[HSE06] ReO3 (P6/mmm), (10-10) surface, 15.4 Å film: calculated energy gap = 0.00 eV; vs lab value: bulk ReO3 (Pm-3m): band gap = 0 eV (a metal, no gap)
[HSE06] SrRh2SiAs(100) (I4mm), 8.2 Å slab: calculated energy gap = 0.00 eV
[HSE12s] CaMg2Cu2(001) (C2/m), 10.0 Å slab: calculated energy gap = 0.00 eV
[r2SCAN] ZrNbSb (Pnma), (100) surface, 11.0 Å film: calculated energy gap = 0.00 eV
[PBEsol] CoSn2, film with its surfaces parallel to the (100) planes, around 13 angstroms thick, outermost tin swapped out for zirconium: calculated energy gap = 0.00 eV
[r2SCAN] Sb4SeTe5 (Imm2), (100) surface, 8.7 Å film: calculated energy gap = 0.00 eV
[PBEsol] MgSnN2 (Pna21): calculated energy gap = 1.12 eV; vs lab value: MgSnN2 (alloy, Fm-3m): band gap = 2.3 eV
[SCAN+rVV10] BeAg2I4(101) (I-42m), 5.6 Å slab: calculated energy gap = 3.22 eV